Simulation summary

A random alloy of LuNb0.9Ta0.1O4 (C2/c) was studied in hybrid DFT (HSE06), where its calculated band gap with spin-orbit coupling equals 5.21 eV, its calculated least direct gap equals 5.33 eV and its calculated gap bowing equals 0.55 eV. Within hybrid DFT (HSE06), a random alloy of As2S2.625O0.375 (P21/c) is found to have a calculated band gap with spin-orbit coupling of 2.91 eV. A random alloy of Sc2Ge0.2Si1.8O7 (C2/m) was studied in hybrid DFT (HSE06), where its calculated band gap with spin-orbit coupling equals 6.40 eV, its calculated least direct gap equals 6.59 eV and its calculated gap bowing equals 0.08 eV. A random alloy of Cu2ZnSn0.75Ge0.25S4 (Pmn21) was studied in hybrid DFT (HSE06), where its calculated band gap with spin-orbit coupling equals 1.34 eV and its calculated gap bowing equals 0.11 eV. ZrW4O12 (I4/mmm) was studied in DFT (r2SCAN), where its calculated band gap with spin-orbit coupling equals 0.00 eV. Within hybrid DFT (HSE06), a random alloy of Sn0.636Si0.364Se2 (P-3m1) is found to have a calculated band gap with spin-orbit coupling of 1.03 eV, a calculated gap bowing of 0.66 eV and a bowing with spin-orbit coupling of 0.50 eV. A random alloy of Mg2Si0.743Sn0.257 (Fm-3m) was studied in hybrid DFT (HSE06), where its calculated band gap with spin-orbit coupling equals 0.45 eV and its calculated gap bowing equals -0.24 eV. A random alloy of CuAl0.875Ga0.125Se2 (I-42d) was studied in hybrid DFT (HSE06), where its calculated band gap with spin-orbit coupling equals 2.09 eV and its calculated gap bowing equals 0.53 eV. Within hybrid DFT (HSE06), a random alloy of CuAl0.875In0.125Se2 (I-42d) is found to have a calculated band gap with spin-orbit coupling of 1.97 eV and a calculated gap bowing of 0.97 eV. Within hybrid DFT (HSE06), a random alloy of Ca4Bi0.467As1.533O (I4/mmm) is found to have a calculated band gap with spin-orbit coupling of 1.50 eV, a calculated least direct gap of 2.04 eV, a calculated gap bowing of 0.23 eV and a bowing with spin-orbit coupling of 0.73 eV. A random alloy of SnSSe (Se fraction 0.9) (Pnma) was studied in hybrid DFT (HSE06), where its calculated band gap with spin-orbit coupling equals 1.05 eV, its calculated least direct gap equals 1.32 eV and its calculated gap bowing equals -0.12 eV. Experimentally, undoped SnS0.1Se0.9 (alloy, orthorhombic layered, Pnma) has a band gap of 0.86 eV (diffuse reflectance UV-Vis spectroscopy). Within hybrid DFT (HSE06), a random alloy of CuIn0.633Sc0.367O2 (R-3m) is found to have a calculated band gap with spin-orbit coupling of 2.38 eV, a least direct gap at the points calculated of 4.25 eV and a calculated gap bowing of 0.81 eV. A random alloy of CdS0.25Se0.75 (P63mc) was studied in hybrid DFT (HSE06), where its calculated band gap with spin-orbit coupling equals 1.61 eV, its calculated gap bowing equals 0.19 eV and its bowing with spin-orbit coupling equals 0.24 eV. A random alloy of (Ba0.893Sr0.107)2In2O5 (Ima2) was studied in hybrid DFT (HSE06), where its calculated band gap with spin-orbit coupling equals 2.21 eV, its calculated least direct gap equals 2.21 eV and its calculated gap bowing equals -0.11 eV. A random alloy of Cu2ZnSiSe3.583S0.417 (Pmn21) was studied in hybrid DFT (HSE06), where its calculated band gap with spin-orbit coupling equals 1.75 eV and its calculated gap bowing equals 0.16 eV. Within hybrid DFT (HSE06), a random alloy of Sc0.754Y0.246N (Fm-3m) is found to have a calculated band gap with spin-orbit coupling of 0.98 eV, a least direct gap at the points calculated of 1.82 eV and a calculated gap bowing of -0.14 eV. La2Ni4GaSb3 (P-4m2) was studied in DFT (r2SCAN), where its calculated band gap with spin-orbit coupling equals 0.00 eV. A random alloy of GaTeSe (Se fraction 0.5) (P63/mmc) was studied in hybrid DFT (HSE06), where its calculated band gap with spin-orbit coupling equals 1.36 eV, its calculated least direct gap equals 1.57 eV and its calculated gap bowing equals 0.03 eV. Experiment gives GaTe0.5Se0.5 (alloy, monoclinic, C2/m) a band gap of 1.8 eV (nanostructure, photoluminescence). A random alloy of B0.875Al0.125N (P63/mmc) was studied in hybrid DFT (HSE06) (remark: The cell didn't keep the structure that is given, since its atoms moved up to 1.1 Å from their sites, so its values are those of a distorted form), where its calculated band gap with spin-orbit coupling equals 4.97 eV. Ba2Ir3O9 (I23) was studied in DFT (r2SCAN), where its calculated band gap with spin-orbit coupling equals 0.00 eV. A random alloy of LaLu0.25Sc0.75O3 (Pnma) was studied in hybrid DFT (HSE06), where its calculated band gap with spin-orbit coupling equals 5.62 eV, its calculated gap bowing equals 0.62 eV and its bowing with spin-orbit coupling equals 1.59 eV. A random alloy of SrW0.65Mo0.35O4 (I41/a) was studied in hybrid DFT (HSE06), where its calculated band gap with spin-orbit coupling equals 5.42 eV and its calculated gap bowing equals 1.52 eV. Within hybrid DFT (HSE06), a random alloy of SnS1.256O0.744 (P-3m1) (remark: The cell didn't keep the structure that is given, since its atoms lie 0.36 Å (rms) from their sites, so its values are those of a distorted form) is found to have a calculated band gap with spin-orbit coupling of 2.75 eV. Within hybrid DFT (HSE06), a random alloy of MgSi0.625Ge0.375P2 (I-42d) is found to have a calculated band gap with spin-orbit coupling of 2.02 eV and a calculated gap bowing of 0.06 eV. Within hybrid DFT (HSE06), a random alloy of Al2.5B1.5C3 (R-3m) (remark: The cell didn't keep the structure that is given, since its atoms moved up to 1.0 Å from their sites, so its values are those of a distorted form) is found to have a calculated band gap with spin-orbit coupling of 1.97 eV. A random alloy of CuAl(S0.625Se0.375)2 (I-42d) was studied in hybrid DFT (HSE06), where its calculated band gap with spin-orbit coupling equals 2.78 eV and its calculated gap bowing equals 0.20 eV. Ca2AuN (Cmcm) was studied in DFT (r2SCAN), where its calculated band gap with spin-orbit coupling equals 0.00 eV. Within DFT (r2SCAN), Tb2Co2I (P63/mmc) (remark: 4f levels left out) is found to have a calculated band gap with spin-orbit coupling of 0.00 eV. A random alloy of CdSTe (Te fraction 0.375) (P63mc) was studied in hybrid DFT (HSE06), where its calculated band gap with spin-orbit coupling equals 1.46 eV, its calculated gap bowing equals 1.60 eV and its bowing with spin-orbit coupling equals 1.82 eV. Within hybrid DFT (HSE06), a random alloy of ZnSn(Sb0.104P0.896)2 (I-42d) is found to have a calculated band gap with spin-orbit coupling of 1.39 eV, a calculated gap bowing of 1.76 eV and a bowing with spin-orbit coupling of 1.96 eV. A random alloy of (Sb0.625Bi0.375)2Se3 (Pnma) was studied in hybrid DFT (HSE06), where its calculated band gap with spin-orbit coupling equals 1.14 eV, its calculated gap bowing equals 0.13 eV and its bowing with spin-orbit coupling equals 0.43 eV. Within hybrid DFT (HSE06), a random alloy of (Sc0.9In0.1)2Si2O7 (C2/m) is found to have a calculated band gap with spin-orbit coupling of 6.31 eV and a calculated gap bowing of 3.11 eV.